tetragonal BaYIn₂ in P4/mmm, (110) face, film 8.3 angstroms in thickness by HSE06 -> average DOS within approximately ±0.2 eV of the Fermi level 0.486 states/eV per atom
antifluorite Mg2Ge in Fm-3m, Mo substituting for Mg, 1 in 32 by PBEsol (remark: doubtful: the moment doesn't fit the electron count, so bands are partly filled on this k-mesh) -> computed energy gap between occupied and unoccupied states 0.000 eV
monoclinic CaCrF₅ in C2/c, substitutional bromine impurity at the fluorine site (Br_F) (site 2 of 3), substitution level 1/20 by PBEsol -> energy of substitution 3.32 eV
SrMg6Al2 in P4/mmm, neutral Mg vacancy (site 1 of 3), 72-atom cell, from the pure elements by PBEsol -> formation energy 0.98 eV
trigonal Ta₂VO₆ in P3̄1m by PET-OMat-S (machine-learned potential) -> atomic volume 12.3 Å^3/atom; vs experiment: Ta2VO6 (P42/mnm): volume = 11.05 Å³/atom (diffraction)
monoclinic CoNi₇Ge₄ in Pm, neutral nickel-site vacancy (V_Ni) (site 3 of 7), 24-atom host supercell by LDA -> average DOS within approximately ±0.4 eV of the Fermi level 0.524 states/eV per atom
tetragonal TaSe₄ in P4/mcc by PBEsol -> atomic volume 22.1 Å^3/atom
V2NbMoTe8 in Pmm2, Sn substituting for V (site 1 of 2), 1 in 4 by rVV10 -> average DOS within approximately ±0.4 eV of the Fermi level 0.666 states/eV per atom, electron spin polarization in an energy window around EF 10.53 %, largest on-site spin moment 1.350 Bohr magnetons